Calculated properties

Crystal; Space group; Case; Method; Remark; Result; expt.
Ta2NbTe6(010) slab; Cm; 7.2 Å thick layer; PBE; -; surface energy 0.45 J/m²; -
C15 ZrFe2; Fd-3m; -; optB88-vdW; -; "density of states within about 0.4 eV of the Fermi level 1.034 states/eV per atom; spin polarisation near the Fermi level -17.15 %; largest spin moment on one atom 1.640 μB"; ordered moment = 2.11 μB (for Fe, leaving out a diffuse negative magnetisation, at 4.2 K, by polarised neutron diffraction, on a single crystal)
Cd3SSe2; P-3m1; As_S, sublattice concentration 1/4; PBEsol; doubtful; density of states within about 0.4 eV of the Fermi level 0.263 states/eV per atom; -
ZnHfO3; R3c; -; GW (G₀W₀@PBEsol); -; calculated band gap 5.16 eV; -
ordered AlP0.75Sb0.25; R3m; -; PBEsol; -; formation energy -0.40 eV per atom; -
CoNiAl2; P21; (100) surface, 13.8 Å film; PBE; -; surface energy 1.79 J/m²; -
Sn2SeS3; -; sheet; PBEsol; -; ionization energy 6.54 eV; -
YbSi; Cmcm; (001) surface, 9.6 Å film; r²SCAN; -; density of states within about 0.2 eV of the Fermi level 0.241 states/eV per atom; -
ordered Ga0.125Al0.875(11-20) slab; R-3m; 6.9 Å thick layer; LDA; -; surface energy 1.06 J/m²; -
cubic InN(110) slab; -; 7.1 Å thick layer; r²SCAN; -; electron affinity 4.61 eV; InN (P63mc): electron affinity = 5.8 eV
MoReS2Te2; Imm2; Se_Te (next to 2 Mo and 1 Re), sublattice concentration 1/8; PBE; -; substitution energy -0.11 eV; -
TiVSiGe; Pm; Ga_Ge, ε_biaxial = -0.8%, strain plane (010) in the ordered-cell basis, doping level 1/6; PBE; doubtful: it includes the strain energy of another functional's geometry; substitution energy -0.10 eV; -
MoCoNiSi3; R3m; (11-20) surface, 7.5 Å film; PBEsol; -; work function 4.72 eV; -
Ca3GeO; Imma; -; r²SCAN; -; "lattice constant a 6.646 Å; lattice constant b 9.405 Å; lattice constant c 6.673 Å"; a = 6.69, b = 9.45, c = 6.69 Å (powder X-ray diffraction, on the paper's own axes)
Y3BiO4S2; Amm2; -; PBEsol; doubtful; hole mass (harmonic mean over directions) 1.394 m_e; -
SiSn; Pmma; (001) surface, 12.2 Å film, hydrogen-capped; PBE+D3(BJ)+SOC; doubtful: it includes the strain energy of another functional's geometry; surface energy relative to the bulk and H2 molecules 1.028 J/m²; -